DFT results

crystal & symmetry & expt. & functional & remark & longitudinal acoustic velocity (polycrystalline average) [km s⁻¹] & aggregate shear-wave velocity V$_S$ [km s⁻¹] & elastic Debye temperature θ$_D$ [K] \\
\hline
AuCuAl & #40 & - & DFT-PBEsol & - & 4.294 & 1.918 & 266.1 \\
MoAl$_5$ & #38 & - & DFT-PBEsol & - & 6.226 & 2.761 & 372.6 \\
YHfAg$_4$ & #65 & - & DFT-PBEsol & - & 4.059 & 2.018 & 252.0 \\
CdHf$_3$N$_4$ & #221 & - & PET-MAD-S 1.6 (machine-learned potential) & - & 5.897 & 3.407 & 493.4 \\
Ti$_2$MoGa$_2$ & #12 & - & DFT-PBEsol & - & 5.570 & 2.893 & 388.4 \\
rock-salt CaTe & - & - & DFT (LDA) & - & 4.199 & 2.453 & 260.8 \\
CrSi2 & P4/mmm & CrSi2 (P6222): Debye temperature 793 K (single crystal, from elastic constants, from the single-crystal elastic constants of Nakamura) & rVV10 & not the ground state & 7.535 & 4.315 & 593.9 \\
La2PdIrIn4 & Amm2 & - & DFT-HSE06 & - & 3.678 & 1.829 & 213.3 \\
Na$_2$MnSnS$_4$ & #82 & - & DFT-PBEsol & - & 3.555 & 1.586 & 183.0 \\
Cu3GeN & Pm-3m & - & PET-MAD-S 1.6 (machine-learned potential) & - & 4.470 & 1.602 & 236.3 \\
ScAl$_4$Sb$_3$P$_2$ & #1 & - & DFT-PBEsol & - & 4.821 & 2.296 & 259.1 \\
KNa$_2$As & #225 & - & SevenNet-l3i5+D3(BJ) (machine-learned potential) & - & 3.944 & 2.163 & 249.0 \\
Ti$_2$NbIr$_9$ & #164 & - & DFT-r2SCAN & - & 5.707 & 3.310 & 448.3 \\
Al$_{3}$GaInSb$_{5}$ & Imm2, no. 44 & - & DFT-PBEsol & - & 4.258 & 2.382 & 253.9 \\
Sc$_9$NiPd$_2$ & #71 & - & DFT-PBEsol & - & 5.243 & 2.989 & 364.6 \\
MgSc$_3$N & #221 & - & PET-OMAD-S (machine-learned potential) & - & 7.328 & 4.313 & 546.1 \\